When tetragonal Sn2Au [I4/mmm, no. 139] is calculated with DFT-PBEsol, the average volume per atom is 23 Å^3/atom. Experiment gives Sn2Au (Pbca) a volume of 23.72 Å³/atom (diffraction). We ran DFT-PBE on orthorhombic ordered Ge0.7Sn0.1Si0.2 [Imm2, no. 44] and found that its average volume per atom is 24 Å^3/atom.